Simulation summary

With DFT-PBEsol, we obtain for cubic CuAl₂Se₄ (Fd-3m, No. 227) (remark: without LO-TO splitting) a highest-frequency Γ mode without LO–TO splitting of 307 cm⁻¹.

Calculations on tetragonal LaRhGe₃ (I4mm, No. 107) (+2.4% equibiaxial strain in (110)) with DFT-r2SCAN yield a volume per atom of 20.4 Å3/atom.

Calculations on hexagonal Au₂AlSn (P-6m2, No. 187) (uniaxial strain ε = -1.5% along [0001]) with WC yield an electronic DOS in a window of about ±0.2 eV centered on the Fermi energy of 0.287 states/eV per atom and an average v_F of 10.72 10⁵ m/s.

Calculations on trigonal SrGaGeH (P3m1, No. 156) (+2% equibiaxial strain in (10-10)) with PET-OMat-S+D3(BJ) (machine-learned potential) yield a volume per atom of 19.3 Å3/atom.

With DFT-r2SCAN, we obtain for tetragonal MoAs (I4₁md, No. 109) a volume per atom of 16.2 Å3/atom.

With PET-MAD-S 1.6 (machine-learned potential), we obtain for tetragonal Cu₂CdTiS₄ (I-42m, No. 121) (-2.25% equibiaxial strain in (110)) a strain-induced change in total energy of 6.573 meV per atom and an average in-plane stress (tensile positive) of -2.399 GPa.

Calculations on rhombohedral GeGa₂Se₂Te₂ (R-3m, No. 166) with DFT (LDA) yield a formation energy of -0.15 eV per atom.

With DFT-PBEsol, we obtain for monoclinic Zn₈Se₂Te₃S₃ (Pm, No. 6) (remark: doubtful: it includes the strain energy of another functional's geometry) a formation energy of -0.57 eV per atom.

With MACE-MPA-0 (machine-learned potential), we obtain for NaBiZr2O6 (Amm2) a volume per atom of 15.0 Å3/atom.

With DFT-PBE, we obtain for MgZnO2 (P3m1) (-0.8% biaxial strain in the (0001) plane) a lattice parameter along the a axis of 3.272 Å, a c-axis length of 15.77 Å, a D_calc of 4.146 g/cm^3, a nearest-neighbor distance averaged over all atoms of 1.989 Å, a minimum first-shell coordination distance d_min of Zn of 1.997 Å and a distance from zinc to the furthest atom in its first coordination sphere of 2.014 Å.

Calculations on orthorhombic CrMnO₄ (Cmmm, No. 65) (uniaxial strain ε = +2.4% along [001]) with DFT-PBE yield a total magnetic moment per atom of 0.16 μ_B/atom. Experiment gives unstrained Mn0.5Cr0.5O2 (alloy, orthorhombically distorted rutile, CaCl2 type, Pnnm) a saturation moment per atom of 0.107 μB.

With DFT-PBEsol, we obtain for theta-Al₂O₃ (-2% equibiaxial strain in (001)) an orientationally averaged effective hole mass (harmonic average) of 4.211 m_e and an average in-plane stress (tensile positive) of -7.229 GPa.

Calculations on ZnAl (R-3m) (+3% biaxial strain in the (0001) plane) with PBE+D3 yield a softest optical mode frequency at q = 0 (negative if unstable) of 107.7 cm⁻¹.

With DFT-PBE, we obtain for tetragonal GeSi₁₁ (P-4m2, No. 115) (+2.4% equibiaxial strain in (001)) a lattice parameter along the a axis of 3.976 Å, a c-axis length of 16.16 Å, a D_calc of 2.480 g/cm^3, a nearest-neighbor distance averaged over all atoms of 2.398 Å, a minimum first-shell coordination distance d_min of Si of 2.393 Å and a distance from silicon to the furthest atom in its first coordination sphere of 2.430 Å.

Calculations on ilmenite-type KSbO₃ with DFT-r2SCAN yield a volume per atom of 15.4 Å3/atom. When it is measured, the volume is 15.11 Å³/atom (diffraction).

Calculations on rutile HfO₂ (-1.5% equibiaxial strain in (001)) with PET-OMat-S (machine-learned potential) (remark: without LO-TO splitting) yield a highest-frequency Γ mode without LO–TO splitting of 803 cm⁻¹. In experiments on unstrained HfO2 (P21/c), the highest zone-centre phonon is 773 cm⁻¹ (Raman scattering).

Calculations on monoclinic Ga₃Al₃Sb₃Bi₂As (Cm, No. 8) (P = 4.5 GPa) with DFT (LDA) yield a volume per atom of 25.9 Å3/atom.

With GW (G0W0@PBEsol), we obtain for tetragonal LaTaO₄ (P-4m2, No. 115) a theoretical bandgap energy of 3.26 eV.

With DFT-PBEsol, we obtain for orthorhombic Li₄MoCrO₈ (Amm2, No. 38) (uniaxial strain ε = -1.6% along [010]) a distance from oxygen to the furthest atom in its first coordination sphere of 2.031 Å and a strain averaged over the two transverse directions of 0.326 %.

Calculations on greenockite (CdS) with Stillinger-Weber (force field) (remark: without LO-TO splitting) yield a highest-frequency Γ mode without LO–TO splitting of 383 cm⁻¹. As measured, CdS (F-43m) has a highest zone-centre phonon of 246 cm⁻¹ (film, 4.1 nm, 100 K, in situ resonant Raman).

With PET-MAD-S 1.6 (machine-learned potential), we obtain for orthorhombic PtTi₂ (Immm, No. 71) a formation energy of -0.32 eV per atom.

With DFT (LDA), we obtain for Sn4S5Se3 (Pm) (Pm order with 46% unlike pairs) (remark: doubtful: it includes the strain energy of another functional's geometry) a ΔE relative to the Pm ordered structure (50% unlike pairs) of 0.947 meV per atom.

With DFT-PBE, we obtain for a sheet of GeSb₂SeTe₃ a theoretical E_g (direct) of 0.465 eV.

With HSE06+D3(BJ), we obtain for orthorhombic Cd₄HgS₅ (Imm2, No. 44) (under biaxial strain of +3% in the (001) plane, other dimensions fixed) (remark: doubtful: it includes the strain energy of another functional's geometry) a strain-induced change in total energy of 21.74 meV per atom.

Calculations on orthorhombic BaPbZrNbO₆ (Pmm2, No. 25) with SevenNet-l3i5 (machine-learned potential) (remark: without LO-TO splitting) yield a highest-frequency Γ mode without LO–TO splitting of 639 cm⁻¹.

Calculations on trigonal Mg₃SSe₂ (P3m1, No. 156) (uniaxial strain ε = -0.5% along [11-20]) with PBE0@PBE yield a theoretical E_g (direct) of 4.193 eV.

Calculations on orthorhombic Si₂GeSn (Pmma, No. 51) (uniaxial strain ε = +1.6% along [100]) with SCAN yield a theoretical bandgap energy of 0.00 eV.

Calculations on RbH8InN4 (P4/n) with DFT-PBEsol yield a volume per atom of 11.2 Å3/atom.

Calculations on Hf2ZrSnO8 (Pmm2) with DFT-PBE yield an effective mass of electrons of 0.51 m_e.

Calculations on monoclinic MgZnGe₂O₄ (Pm, No. 6) (Pm chemical order, 58% hetero-pairs) with DFT-PBEsol yield a ΔE relative to the Pm ordered structure (50% unlike pairs) of -67.88 meV per atom.

With SCAN, we obtain for CuPt-ordered InGaSb₂ (remark: doubtful: it includes the strain energy of another functional's geometry) a formation energy of -0.13 eV per atom.

With DFT-r2SCAN, we obtain for orthorhombic C₂GeSi₅ (Cmm2, No. 35) a theoretical bandgap energy of 0.00 eV.